Computed values

Q: What does revPBE0 give for Hg2Zn2S3Se (space group Pm, monoclinic)?
A: The calculated widest gap near the Fermi level is 2.120 eV and the calculated gap between filled and empty levels is 2.120 eV.

Q: What does r²SCANh give for Cu2O (space group Pn-3m)?
A: The calculated widest gap near the Fermi level is 1.659 eV and the calculated gap between filled and empty levels is 1.659 eV.
Experiment gives it a band gap of 2.1 eV (298 K).

Q: What does LDA give for Tl3TaS4 (space group I-43m, cubic)?
A: The calculated widest gap near the Fermi level is 2.337 eV and the calculated gap between filled and empty levels is 2.337 eV.
In experiments on it, the optical gap is 2.6 eV (optical transmittance edge).

Q: What does HSE06 give for the Al_In defect in Ag2InGaTe4 (space group I-42m, tetragonal) (on 1 of 4 sublattice sites)?
A: The calculated widest gap near the Fermi level is 0.708 eV and the calculated gap between filled and empty levels is 0.708 eV.
Measurements on AgGa0.5In0.5Te2 (alloy, I-42d) find a band gap of 1.14 eV (film, optical absorption).

Q: What does LC-ωPBE give for a neutral K-on-Rb antisite in rhombohedral As2Cu3KRb2 (space group R-3m, no. 166) (supercell size: 32 atoms)?
A: The calculated widest gap near the Fermi level is 6.200 eV and the calculated gap between filled and empty levels is 6.200 eV.

Task: estimate the PBEsol0 result for the Va_As (q = 0) defect (next to 3 Al and 1 In) in InAl3P2As2 (space group P3m1, trigonal) (supercell size: 72 atoms) (remark: doubtful).
Answer: calculated widest gap near the Fermi level 0.876 eV, calculated gap between filled and empty levels 0.876 eV and net spin moment of the cell 1 μB

Q: What does LDA give for W substituting for Ga in zinc-blende GaN (space group F-43m) (1 in 16) (remark: doubtful: the moment doesn't fit the electron count, so bands are partly filled on this k-mesh)?
A: The calculated widest gap near the Fermi level is 1.873 eV and the calculated gap between filled and empty levels is 0.000 eV.
When undoped GaN (zinc blende, F-43m) is measured, the band gap is 3.28 eV (direct).

Task: estimate the SCC-DFTB (tight binding) result for the Ag_Si defect (site 2 of 3) in open-framework Si (Si24) (space group Cmcm, orthorhombic) (on 1 of 36 sublattice sites) (remark: doubtful: the moment doesn't fit the electron count, so bands are partly filled on this k-mesh).
Answer: calculated widest gap near the Fermi level 0.615 eV and calculated gap between filled and empty levels 0.000 eV
As measured, undoped Si (open-framework Si24, Cmcm) has a band gap of 1.3 eV (quasidirect).

Task: estimate the DD-PBE0 result for titanite-type CaGe2O5 (space group C2/c, monoclinic).
Answer: calculated widest gap near the Fermi level 5.717 eV and calculated gap between filled and empty levels 5.717 eV

Task: estimate the HSE06 result for Cd substituting for Al in Al2O3 (space group Pbcn) (1 in 16).
Answer: calculated widest gap near the Fermi level 5.529 eV, calculated gap between filled and empty levels 0.738 eV, net spin moment of the cell 1 μB and largest spin moment on one atom 0.246 μB
Experiment gives undoped Al2O3 (α, R-3c) a band gap of 8.8 eV (300 K).

Task: estimate the DD-RSH-CAM result for the Na_Ca defect (site 1 of 3) in SrCa5O6 (space group C2/m, monoclinic) (on 1 of 15 sublattice sites).
Answer: calculated widest gap near the Fermi level 4.965 eV, calculated gap between filled and empty levels 1.619 eV and largest spin moment on one atom 0.510 μB

Task: estimate the PBEsol result for the Y_i (q = 0) defect in RbYTl2Cl6 (space group R3, rhombohedral) (supercell size: 30 atoms).
Answer: calculated widest gap near the Fermi level 2.652 eV and calculated gap between filled and empty levels 0.137 eV